crystal; symmetry; case; functional; remark; result; experimental value
HfMoWTiO8; Pmmm; -; revPBE; doubtful: the average over energy may be far from the value at the Fermi level itself, and can even change the other way; DOS near E_F (about ±0.4 eV) 0.459 states/eV per atom; -
WTa3SSe7; P3m1; -; LDA (VWN); -; DOS near E_F (about ±0.4 eV) 0.521 states/eV per atom; -
NbW3Se8; Pmm2; -; GFN1-xTB (tight binding); -; "DOS near E_F (about ±0.4 eV) 0.304 states/eV per atom; Voigt–Reuss–Hill shear modulus 32.74 GPa; Hill-averaged Young's modulus 81.58 GPa; Poisson's ratio (Voigt–Reuss–Hill average) 0.246"; -
δ-molybdenum mononitride; P6_3mc; -; r2SCAN; -; DOS near E_F (about ±0.4 eV) 0.383 states/eV per atom; -
Co6HfZr2Si6; C2/m; -; LDA; -; DOS near E_F (about ±0.4 eV) 0.602 states/eV per atom; -
TaNbTiN3; P-6m2; -; PBE; -; DOS near E_F (about ±0.4 eV) 0.361 states/eV per atom; -
W2MoReS8; Cm; -; optB88-vdW; -; DOS near E_F (about ±0.4 eV) 0.232 states/eV per atom; -
FeSb; Cmcm; -; LDA; -; "DOS near E_F (about ±0.4 eV) 0.846 states/eV per atom; largest on-site spin moment 1.739 Bohr magnetons"; -
ordered Pd2Ge0.25Si0.75; Pm; -; PW91; -; DOS near E_F (about ±0.4 eV) 0.204 states/eV per atom; -
Hf3V3Al6C10; P-3m1; -; r2SCAN; -; DOS near E_F (about ±0.4 eV) 0.205 states/eV per atom; -
Chevrel-phase Mo6SnS8; -; +0.8% (10-10) biaxial strain; GFN1-xTB (tight binding); -; "DOS near E_F (about ±0.4 eV) 0.602 states/eV per atom; total energy per atom referenced to zero strain 1.181 meV per atom; mean in-plane normal stress in the tension-positive convention 1.299 GPa"; -
Ba3ZrTi2Se9; P4mm; +2.4% biaxial strain in (100), no Poisson relaxation; PBEsol; -; "DOS near E_F (about ±0.4 eV) 0.256 states/eV per atom; total energy per atom referenced to zero strain 11.06 meV per atom; mean in-plane normal stress in the tension-positive convention 2.671 GPa"; -
NbRu3O8; Cmmm; +1% (100) biaxial strain; PBE; -; "DOS near E_F (about ±0.4 eV) 0.553 states/eV per atom; total energy per atom referenced to zero strain 3.411 meV per atom; mean in-plane normal stress in the tension-positive convention 4.850 GPa"; -
PtMnSb; I-4m2; -; PBE; not the ground state; "DOS near E_F (about ±0.4 eV) 0.483 states/eV per atom; largest on-site spin moment 3.861 Bohr magnetons"; PtMnSb (F-43m): ordered moment = 4.02 μB (for Mn, XMCD sum rules)
MgRh6P4; P-6m2; -; r2SCAN; -; DOS near E_F (about ±0.4 eV) 0.412 states/eV per atom; -
rock-salt ZrN; Fm-3m; -; PBEsol; -; "DOS near E_F (about ±0.4 eV) 0.315 states/eV per atom; highest zone-center phonon frequency of the computed cell 501.2 cm⁻¹"; -
ScMn6Ge6; P6/mmm; -; r2SCAN; -; "DOS near E_F (about ±0.4 eV) 0.393 states/eV per atom; spin polarisation near the Fermi level -9.26 %; largest on-site spin moment 2.373 Bohr magnetons"; ordered moment = 2.12 μB (for Mn, at 1.5 K, by neutron diffraction, on a powder)
ordered Sn0.25Si0.25Ge0.5; P3m1; ordered, space group P3m1, 75% unlike pairs; r2SCAN; -; DOS near E_F (about ±0.4 eV) 0.076 states/eV per atom; -
VSnSe4; P2/m; -3% uniaxial strain along [010]; r2SCAN; -; "DOS near E_F (about ±0.4 eV) 0.470 states/eV per atom; largest on-site spin moment 1.500 Bohr magnetons"; -
Sr2PdAu3Ge4; Ibam; ordered, space group Ibam, 50% unlike pairs; optB88-vdW; -; DOS near E_F (about ±0.4 eV) 0.396 states/eV per atom; -
TaAl12; Im-3; -; PBEsol; -; DOS near E_F (about ±0.4 eV) 0.461 states/eV per atom; -
Nb2WVO8; C2/m; -0.8% biaxial strain in the (100) plane; revPBE; not the ground state; "DOS near E_F (about ±0.4 eV) 0.527 states/eV per atom; spin polarisation near the Fermi level 10.74 %; largest on-site spin moment 1.791 Bohr magnetons"; -
InBN2; R32; -; LAK; doubtful; DOS near E_F (about ±0.4 eV) 0.113 states/eV per atom; -
W3MoGe2Si6; C2/m; -2% (100) biaxial strain; SCAN; -; DOS near E_F (about ±0.4 eV) 0.120 states/eV per atom; -
Sn3PbGe4Si4; Cm; uniaxial [010] strain of -0.5%; rev-vdW-DF2; -; DOS near E_F (about ±0.4 eV) 0.065 states/eV per atom; -
Al6N5Sb; P3m1; -; r2SCAN; -; DOS near E_F (about ±0.4 eV) 0.095 states/eV per atom; -
Hf2ZrNbO8; Pmm2; +1.2% uniaxial strain along [001]; PBE; doubtful; DOS near E_F (about ±0.4 eV) 0.259 states/eV per atom; -
chromium mononitride; I4/mmm; -; PBE; doubtful; DOS near E_F (about ±0.4 eV) 0.505 states/eV per atom; -
Nb8Al2C3N3; P-3m1; +2.25% uniaxial strain along [0001]; SCAN; -; DOS near E_F (about ±0.4 eV) 0.392 states/eV per atom; -
CrMoB4; P-6m2; -; PBE; -; DOS near E_F (about ±0.4 eV) 0.341 states/eV per atom; -
WNb3S7Se; P3m1; +0.5% (0001) biaxial strain; optB88-vdW; doubtful; DOS near E_F (about ±0.4 eV) 0.541 states/eV per atom; -
V2TaNbO8; C2/m; uniaxial [100] strain of +3%; PBEsol; -; "DOS near E_F (about ±0.4 eV) 0.521 states/eV per atom; spin polarisation near the Fermi level 86.05 %; largest on-site spin moment 1.655 Bohr magnetons"; -